- titanium niobium aluminum carbide (TiNbAlC) in P6_3mc, hexagonal: r2SCAN meta-GGA K_0 168 GPa [measured: TiNbAlC (alloy, P63/mmc): bulk modulus = 183 GPa (synchrotron XRD in diamond anvil cell)]
- lithium strontium zinc silicide (Li2SrZn2Si2) in R-3m, rhombohedral: r2SCAN meta-GGA K_0 49 GPa
- zinc molybdenum oxide (ZnMo2O7) in P2_1, monoclinic: r2SCAN meta-GGA K_0 15 GPa
- gahnite (zinc aluminate): r2SCAN+U K_0 213 GPa [measured: bulk modulus = 202 GPa (normal spinel, powder)]
- intermetallic PrThPd6 in P4/mmm, tetragonal: r2SCAN meta-GGA K_0 136 GPa
- intermetallic TiZnGa2 in P4/mmm, tetragonal: r2SCAN meta-GGA K_0 117 GPa
- ZnAlPS in R3m: r2SCAN meta-GGA K_0 83 GPa
- ditungsten boride in I4/m, tetragonal: DFT (PBEsol) K_0 349 GPa